{"compound": "TaW2Ti", "space_group": "Pmmm", "method": "DFT (PBE)", "volume per atom [Å³ per atom]": 17}
{"compound": "K", "space_group": "Im-3m", "system": "+1% uniaxial strain along [110]", "method": "PBE+D4", "volume per atom [Å³ per atom]": 70, "observed": "unstrained K (Im-3m): volume = 75.62 Å³/atom (diffraction)"}
{"compound": "GaAlP2", "space_group": "P-4m2", "method": "GFN1-xTB (tight binding)", "volume per atom [Å³ per atom]": 22}
{"compound": "B2 ZrRu", "space_group": "Pm-3m", "system": "at 2 GPa", "method": "DFT (PBEsol)", "volume per atom [Å³ per atom]": 17, "observed": "ZrRu (Pm-3m) at ambient pressure: volume = 17.16 Å³/atom (diffraction)"}
{"compound": "Na", "space_group": "C2/m", "method": "DFT (PBE)", "volume per atom [Å³ per atom]": 36, "observed": "Na (Im-3m): volume = 37.71 Å³/atom (5 K, diffraction)"}
{"compound": "HgBr2", "space_group": "R-3m", "method": "r²SCAN+D3(BJ)", "volume per atom [Å³ per atom]": 30, "observed": "HgBr2 (Cmc21): volume = 32.73 Å³/atom (diffraction)"}
{"compound": "fluorite-type CoSi2", "space_group": "Fm-3m", "method": "vdW-DF-cx", "volume per atom [Å³ per atom]": 13, "observed": "volume = 12.87 Å³/atom (diffraction)"}
{"compound": "zinc blende ZnS", "system": "(001) in-plane biaxial strain of -2%", "method": "Stillinger-Weber (force field)", "volume per atom [Å³ per atom]": 19, "observed": "unstrained ZnS (F-43m): volume = 19.84 Å³/atom (diffraction)"}
{"compound": "ordered Sc0.75In0.25N", "space_group": "I4/mmm", "method": "DFT (PBEsol)", "volume per atom [Å³ per atom]": 12}
{"compound": "YAlN2", "space_group": "P3m1", "system": "(0001) in-plane biaxial strain of +1%", "method": "DFT (LDA)", "volume per atom [Å³ per atom]": 14}
{"compound": "rock salt KH", "method": "DFT (r2SCAN)", "volume per atom [Å³ per atom]": 23, "observed": "volume = 23.15 Å³/atom (diffraction)"}
{"compound": "sphalerite ZnSe", "method": "DFT (r2SCAN)", "volume per atom [Å³ per atom]": 23, "observed": "volume = 22.76 Å³/atom (diffraction)"}
{"compound": "tetragonal GeO2", "method": "DFT (PBEsol)", "volume per atom [Å³ per atom]": 9, "observed": "volume = 9.26 Å³/atom (diffraction)"}
{"compound": "rock salt CaS", "system": "at a pressure of 1 GPa", "method": "DFT (PBEsol)", "volume per atom [Å³ per atom]": 22, "observed": "CaS (Fm-3m) at ambient pressure: volume = 23.03 Å³/atom (diffraction)"}
{"compound": "B2 YRh", "space_group": "Pm-3m", "method": "MACE-MPA-0 (machine-learned potential)", "volume per atom [Å³ per atom]": 20, "observed": "volume = 19.77 Å³/atom (diffraction)"}
{"compound": "galena (PbS)", "space_group": "Fm-3m", "system": "(001) in-plane biaxial strain of -1.5%", "method": "DFT (PBEsol)", "volume per atom [Å³ per atom]": 25, "observed": "unstrained PbS (Fm-3m): volume = 26.06 Å³/atom (250 K, diffraction)"}